## Al<sub>5</sub>Cu<sub>3</sub>Ni<sub>2</sub> (space group P4/mmm, tetragonal), +4.5% shear strain between [001] and [100]
PET-OMat-S (machine-learned potential) results
energy relative to the unstrained cell: 7.369 meV/atom
shear stress: 4.107 GPa

## AlGaNAs (space group Pc)
PET-MAD-S 1.6 (machine-learned potential) results
energy of formation: -0.43 eV per atom

## AlAg (space group P-6m2, hexagonal)
PBE results
density of states within about 0.2 eV of the Fermi level: 0.255 states/eV per atom
mean Fermi velocity: 10.09 10⁵ m/s
Drude plasma energy (mean over directions): 6.972 eV
Drude plasma energy (in the basal plane): 6.990 eV
Drude plasma energy (along c): 6.935 eV
resistivity times mean free path, ρλ (mean over directions): 11.93 10⁻¹⁶ Ω m²

## simple cubic bismuth (space group Pm-3m, cubic), at 0.5 GPa
RPBE results
volume: 36.0 Å³ per atom
lab value: Bi (R-3m) at ambient pressure: volume 34.99 Å³/atom (4 K, diffraction)